Computed values

IrCo₃Si₄ [R3], (0001) biaxial strain, ε = -1% by GGA-PBE → volume 11.5 Å³/atom
KRb₃Ni₂O₄ [Amm2], (001) biaxial strain, ε = +2.4% by r²SCAN → net magnetic moment 0.40 μB/atom
YNbO₄ [P4̄m2], at 4 gigapascals by GGA-PBE → volume 11.4 Å³/atom; vs experiment: YNbO4 (C2/c) at ambient pressure: volume 12.36 Å³/atom (diffraction)
NiAgCu₂ [R3m], uniaxially strained by +1% along [0001] by EAM (force field) → volume 13.4 Å³/atom
Ba₂InNbO₆ [P4/mmm] by r²SCAN → computed band gap 0.47 eV
Nb₃Ta₃PtAl [R3], constrained to the Nb₃Mo₃PtAl lattice by PW91 → density of states within about 0.2 eV of the Fermi level 1.294 states/eV per atom
SiGe₁₁ [P3m1], uniaxially strained by +0.75% along [112̄0] by Tersoff (force field) → energy relative to the unstrained cell 0.566 meV/atom, uniaxial stress, positive in tension 1.078 GPa
In₂GaAlN₄ [Pm], (010) biaxial strain, ε = +1% by GGA-PBE → energy relative to the unstrained cell 2.469 meV/atom, mean in-plane stress, positive in tension 2.963 GPa
FeNiSe₂ [P3̄m1] by PBE+SOC → computed band gap 0.00 eV
La₂FeCo₁₇Ge₈ [Fmmm] by GGA-PBE → largest spin moment on one atom 2.120 μB
19H-SiC [P3m1] by GGA-PBE (remark: doubtful: it includes the strain energy of another functional's geometry) → formation energy -0.27 eV/atom; vs experiment: SiC (phase not stated): formation enthalpy -66.2 kJ/mol (298 K)
HfSnSeS₃, two-dimensional (2D) nanosheet by r²SCAN → mean electron effective mass 0.32 m_e
Cd₂SSe [Amm2] by rev-vdW-DF2 → density of states within about 0.2 eV of the Fermi level 0.058 states/eV per atom
NiFe [P2/m], sheared by +1.5% between the [100] and [010] axes by GGA-PBE → net magnetic moment 1.63 μB/atom; vs experiment: unstrained Fe0.5Ni0.5 (alloy, Fm-3m): saturation moment per atom 1.69 μB (experimental value quoted from Swartzendruber et al.)
FeMo₂ [P3̄m1], P3̄m1 ordering, 50% unlike pairs by vdW-DF-cx → net magnetic moment 0.83 μB/atom
AlCu [P6̄m2] by GGA-PBEsol → formation energy -0.13 eV/atom; vs experiment: AlCu (η2, C2/m): formation enthalpy -39.9 kJ/mol